DFT results

Q: What does HSE06 give for Ga1 In4 P2 Sb3 in #160?
A: The V/N is 30 Å^3/atom.

Q: What does PET-OMAD-S (machine-learned potential) give for AgPtPd2 in P4/mmm?
A: The min. optical phonon freq. at Γ (imag. as negative) is 128.2 cm^-1.

As measured, unstrained HgO (Imm2) has a volume of 16.13 Å³/atom (diffraction).
Q: What does LDA give for cinnabar-type HgO (+0.8% uniaxial strain along [0001])?
A: The V/N is 15 Å^3/atom.

As measured, Se1 Zr2 (Pnnm) has a volume of 19.98 Å³/atom (diffraction).
Q: What does PET-MAD-S 1.6 (machine-learned potential) give for Se1 Zr2 in #194?
A: The V/N is 22 Å^3/atom.

Task: estimate the RPA@PBEsol result for C3 Nb1 Si1 Ta1 in #156 (remark: doubtful: it includes the strain energy of another functional's geometry).
Answer: ΔE_f 0.1 eV atom⁻¹

Task: estimate the PBEsol result for Br1 Fr6 I1 Se2 in #187.
Answer: min. optical phonon freq. at Γ (imag. as negative) -32.29 cm^-1, orientationally averaged electronic relative permittivity ε_r,∞ 3.595 and long-wavelength index of refraction (isotropic average) 1.896

Task: estimate the r2SCAN result for In7 Sn2 in #162.
Answer: min. optical phonon freq. at Γ (imag. as negative) 29.60 cm^-1

Task: estimate the HSE06 result for RhIn in P63/mmc (on the lattice of PdIn).
Answer: N(E) within ~0.2 eV of E_F 0.442 states/eV per atom

Q: What does r2SCAN+rVV10 give for Sc2 V1 Zn1 in #123 (remark: not the ground state; doubtful)?
A: The V/N is 18 Å^3/atom.

Q: What does PBEsol give for AgMgCuS2 in Pccm (at 1.5 GPa)?
A: The V/N is 19 Å^3/atom.

Experiment gives Ba1 S2 (C2/c) a band gap of 2.72 eV (nanostructure, diffuse reflectance).
Q: What does HSE06 give for Ba1 S2 in #71 (+1.2% biaxial strain in the (010) plane)?
A: The theoretical band gap is 2.1 eV.

Task: estimate the LDA result for B1 Cd1 in #166.
Answer: N(E) within ~0.2 eV of E_F 0.259 states/eV per atom and avg. Fermi velocity v_F 9.584 10⁵ m/s

Q: What does r2SCAN give for AuGaSe2 in P-4m2 (remark: without LO-TO splitting)?
A: The highest Γ-point phonon frequency is 252 cm^-1.

Q: What does r2SCAN give for Cd1 Mg2 Se4 Zn1 in #115 (+1% biaxial strain in the (110) plane)?
A: The total (electronic + ionic) dielectric constant is 8.

Task: estimate the r2SCAN result for Gd3 O1 Sc1 in #221 (+2.4% biaxial strain in the (001) plane, other dimensions held) (remark: not the ground state).
Answer: min. optical phonon freq. at Γ (imag. as negative) 83.35 cm^-1

Q: What does SCAN+rVV10 give for As1 Ni1 Sc2 in #38 (-3% biaxial strain in the (001) plane, other dimensions held)?
A: The theoretical band gap is 0.0 eV.

Task: estimate the RS-DDH result for InB3N4 in P-43m (+1% biaxial strain in the (111) plane).
Answer: theoretical minimum direct energy gap 4.741 eV

Q: What does HSE06 give for Ba2 Bi1 F2 Sb1 Zn2 in #99?
A: The ΔE_f is -1.9 eV atom⁻¹.

Task: estimate the r2SCAN result for Co2 In3 Ni1 in #12.
Answer: min. optical phonon freq. at Γ (imag. as negative) 47.90 cm^-1

Q: What does PBEsol give for La6SbPSe4 in C2/m?
A: The V/N is 28 Å^3/atom.

Q: What does HSE12s give for Ga3 Pd2 in #164 (on the lattice of Pd2Al3) (remark: without LO-TO splitting)?
A: The highest Γ-point phonon frequency is 228 cm^-1.

Task: estimate the HSE06 result for Al3 Ir2 Pd1 Ti3 in #189 (remark: without LO-TO splitting).
Answer: highest Γ-point phonon frequency 379 cm^-1

Q: What does r2SCAN give for Mo5 Sn1 in #10?
A: The lattice parameter along the a axis is 4.476 angstrom, the unit cell dimension b is 3.249 angstrom, the unit-cell parameter c is 7.091 angstrom, the volumetric mass density is 10.15 g/cm3, the nearest-neighbor distance averaged over all atoms is 2.723 angstrom and the average bond length from Sn to its 14 closest atoms is 2.971 angstrom.

Q: What does SevenNet-0 (machine-learned potential) give for Al3 Cu4 Mo1 in #123?
A: The B_0 is 143 GPa.